First-principles data

Formula & Space group & Case & experiment & Theory & Remark & Result \\
\hline
an O vacancy with added 2 H near the interface of amorphous HfO2 on amorphous In2O3 & - & 0.0 Å into the amorphous HfO2 from interface 1 & - & r2SCAN meta-GGA & one site in one model; a lower structure may be missing; not checked against measurements & binding energy (positive if bound) relative to 2 free H atoms (charge +2 before and after) 5.47 eV \\
cluster of 2 Pt atoms on Cu(111) & - & putative global minimum, unreacted with the surface & - & r²SCAN+rVV10 & this method missed its lab check & binding energy per atom against isolated adatoms (positive if bound) 0.25 eV; energy to detach one atom as an isolated adatom 0.50 eV; energy per atom relative to the bulk metal 1.13 eV; binding energy per atom against free atoms (positive if bound) 4.98 eV \\
BaPt$_{5}$ intermetallic & P6/mmm & - & a = 5.51, c = 4.34 Å (quoted from Pearson's handbooks) & r2SCAN meta-GGA & - & lattice constant a 5.577 Å; lattice constant c 4.316 Å \\
isolated Ru adatom on 2 ML of pseudomorphic Ag on Mo(110) & - & - & - & r²SCAN+rVV10 & the added element's arrangement is assumed & distance to the nearest Ag atom (at its lowest site) 2.69 Å; height above the clean surface's outermost atom (at its lowest site) 1.89 Å; Bader charge (at its lowest site) 0.11 e; magnitude of its Hirshfeld spin moment (at its lowest site) 2.58 μB \\